CoPtBr4, isolated sheet; GGA-PBEsol; density of electronic states g(E) within roughly 0.2 eV on either side of the Fermi level 1.207 states/eV per atom; spin polarization near the Fermi level -39.39 %; maximum site-projected spin moment 2.227 Bohr magnetons
LiAuTa2O6 (R3); GGA-PBEsol (remark: doubtful); average electron effective mass 1.31 m0
ordered Ga0.5Al0.5Sb0.25As0.75 (Cm); PBE+D3(BJ); average electron effective mass 0.06 m0
WVS4 (P-6m2), -2% biaxial strain in the (0001) plane; PBE+D3(BJ); atomic volume 16 Å³/atom
SnGe2O6 (C2); GGA-PBE; atomic volume 16 Å³/atom
LaIrIn5 (P4/mmm), +1.6% biaxial strain in the (001) plane; GGA-PBE; atomic volume 25 Å³/atom
IrCu3 (Cmmm), at 4 GPa; LDA (VWN); density of electronic states g(E) within roughly 0.2 eV on either side of the Fermi level 0.548 states/eV per atom; mean magnitude of the group velocity on the Fermi surface 5.163 10⁵ m/s
Pb2O3 (Cmcm), +2% uniaxial strain along [100]; PBE+D3; strain energy 3.474 meV atom⁻¹; uniaxial stress (tension positive) 3.398 GPa
defect chalcopyrite HgGa2S4 (I-4); GGA-PBE; B0 37 GPa [measured: bulk modulus 48.4 GPa (powder, high-pressure XRD in methanol-ethanol)]
VNbC2 (R-3m); GGA-PBE; atomic volume 10 Å³/atom
ordered Ge0.25Si0.75O2 (C2/m), -1.5% biaxial strain in the (100) plane; HSE06@PBE; calculated E_gap 6.3 eV
Sn2PbSi5 (Cmm2); GGA-PBEsol; E_form 0.2 eV per atom